Calculated properties

beta-AlGaO₃ by HSE06@PBE => calculated VBM–CBM gap 5.16 eV; vs experiment: AlGaO3 (alloy, R-3c): band gap = 6.45 eV (film, XPS energy-loss onset)
hexagonal Ag1 As1 Ba1 (No. 194), (112̄0) surface plane, film thickness 6.8 Å by HSE => calculated VBM–CBM gap 0.51 eV
I1 Tl1, (110)-oriented film, about 15 Å thick, with rubidium in place of the outermost thallium by WC => calculated VBM–CBM gap 1.72 eV
rutile SnO2 (P42/mnm), (001) surface, 6.4 Å film by HSE06@PBE => calculated VBM–CBM gap 2.43 eV; vs experiment: bulk SnO2 (rutile, P42/mnm): band gap = 3.8 eV (powder, UV-vis-NIR diffuse reflectance)
orthorhombic ordered Mg₀.₈Zn₀.₂O (No. 71) by HSE06@PBE => calculated VBM–CBM gap 5.20 eV
wurtzite CdS (P63mc), (10-10) surface, 10.9 Å film by HSE06@PBE => calculated VBM–CBM gap 2.27 eV; vs experiment: bulk CdS (hexagonal, P63mc): band gap = 2.42 eV
orthorhombic ordered CdS₀.₂Se₀.₈ (No. 44), (100) surface plane, film thickness 6.5 Å by GGA-PBE => calculated VBM–CBM gap 1.51 eV
MgCdSTe (R3m), (11-20) surface, 8.6 Å film by HSE => calculated VBM–CBM gap 2.77 eV